First-principles data

Mn2PdSSe2 (space group P3m1) was studied in DFT (LDA) (remark: doubtful: it includes the strain energy of another functional's geometry), where its formation energy equals -0.17 eV atom⁻¹.
In3GaAl2N6 (space group P3m1, #156) was studied in PET-OMat-S (machine-learned potential), where its formation energy equals -0.45 eV atom⁻¹.
Within DFT (PBE), Ni21B6Sb2 (space group Fm-3m, #225) is found to have a formation energy of -0.26 eV atom⁻¹.
Within DFT (LDA), Ni3Cu4 (space group I4/mmm, #139) (remark: doubtful: it includes the strain energy of another functional's geometry) is found to have a formation energy of 0.02 eV atom⁻¹.
Ag3CuCl2Br2 (space group R-3m, #166) was studied in PET-OMAD-S (machine-learned potential), where its formation energy equals -0.34 eV atom⁻¹.
Ge4S2SeTe (space group Pm, #6) was studied in optB86b-vdW, where its formation energy equals -0.28 eV atom⁻¹.
Within optB86b-vdW, TaNbAs2P2 (space group Cm, #8) (remark: doubtful: it includes the strain energy of another functional's geometry) is found to have a formation energy of -0.60 eV atom⁻¹.
Within DFT (PBE), ZnIn2SiO6 (space group R-3, #148) is found to have a formation energy of -1.75 eV atom⁻¹.
Within DFT (PBEsol), Tl4SnS4 (space group P-43m, #215) is found to have a formation energy of -0.29 eV atom⁻¹.
LaYLu2O6 (space group P4/mmm, #123) was studied in DFT (r2SCAN), where its formation energy equals -3.24 eV atom⁻¹.
Within DFT (LDA), InGaP2 (space group P-4m2, #115) is found to have a formation energy of -0.30 eV atom⁻¹.
Rb2LiBiCl6 (space group P4/mmm) was studied in DFT (LDA), where its formation energy equals -1.67 eV atom⁻¹.
Zr6FeTe2 (space group P-62m, #189) was studied in rSCAN (remark: doubtful: it includes the strain energy of another functional's geometry), where its formation energy equals -0.55 eV atom⁻¹.
Within PBE+rVV10L, delta′-Ti2N (space group I41/amd, #141) (remark: doubtful: it includes the strain energy of another functional's geometry) is found to have a formation energy of -1.36 eV atom⁻¹. Experiment gives Ti2N (P42/mnm) a formation enthalpy of -397.4 kJ/mol (handbook value quoted as experimental).
Within DFT (PBE), TbMnB4 (space group Pbam, #55) is found to have a formation energy of -0.64 eV atom⁻¹.
Within DFT (r2SCAN), Co3Cu (space group P-6m2, #187) (remark: doubtful: it includes the strain energy of another functional's geometry) is found to have a formation energy of 0.08 eV atom⁻¹.
Within PET-OMAD-S (machine-learned potential), TlAlPAs (space group P3m1, #156) is found to have a formation energy of -0.11 eV atom⁻¹.
Within DFT (r2SCAN), LaTiNO2 (space group Pmma, #51) is found to have a formation energy of -2.97 eV atom⁻¹.
PbSiCSn (space group P3m1, #156) was studied in PET-MAD-S 1.6 (machine-learned potential), where its formation energy equals 0.77 eV atom⁻¹.
zincblende CdS was studied in DFT (PBE), where its formation energy equals -0.66 eV atom⁻¹. Experimentally, it has a formation enthalpy of -148 kJ/mol (give or take 0.022, at 298 K, by oxide melt solution calorimetry).
Ge2Ga2Te5 (space group P-3m1) was studied in MACE-MPA-0 (machine-learned potential) (remark: doubtful: it includes the strain energy of another functional's geometry), where its formation energy equals -0.17 eV atom⁻¹.
Within vdW-DF-cx, MnFe2CoGe2 (space group P3m1, #156) (remark: doubtful: it includes the strain energy of another functional's geometry) is found to have a formation energy of -0.20 eV atom⁻¹.
Within DFT (PBEsol), Sc3InAl2N6 (space group P3m1, #156) is found to have a formation energy of -1.37 eV atom⁻¹.
ScIn2YN4 (space group P3m1) was studied in PET-MAD-S 1.6 (machine-learned potential), where its formation energy equals -0.98 eV atom⁻¹.